DFT results

Fe$_3$Co$_4$Pt (Cmmm), uniaxial strain ε = -2.4% along [001] by GGA-PBEsol -> net magnetization 1.9 μ_B/atom
GaAl$_3$N$_4$ (P$\bar{4}$3m), under biaxial strain of -1% in the (001) plane by GW (G0W0@PBE) -> calculated lowest direct band-gap energy E$_{dir}$ 4.702 eV; vs measured: Al0.75Ga0.25N (alloy, wurtzite, P63mc): band gap = 5.25 eV (film, 300 K, deep-UV photoluminescence)
LaBi2 (Cmmm), on the lattice of LaSn2 by GGA-PBE -> density of states N(E) averaged over approximately E$_F$ ± 0.2 eV 0.437 states/eV per atom
rock-salt GeC (Fm$\bar{3}$m) by GGA-PBEsol (remark: without LO-TO splitting) -> top zone-centre optical mode 205 cm^-1
La$_2$IrIn$_8$ (P4/mmm), under biaxial strain of +3.6% in the (001) plane by SCAN -> calculated VBM–CBM gap 0.0 eV
VN (P63/mmc), at 9 GPa by r²SCAN (remark: doubtful) -> mean carrier speed at the Fermi energy 2.516 10⁵ m/s
InAuCuSn (P3m1) by LDA (remark: doubtful: it includes the strain energy of another functional's geometry) -> formation energy -0.2 eV/atom
trigonal HfWMo₂N₄ (P3m1), at 5 GPa by GGA-PBEsol -> V/N 10 Å³ per atom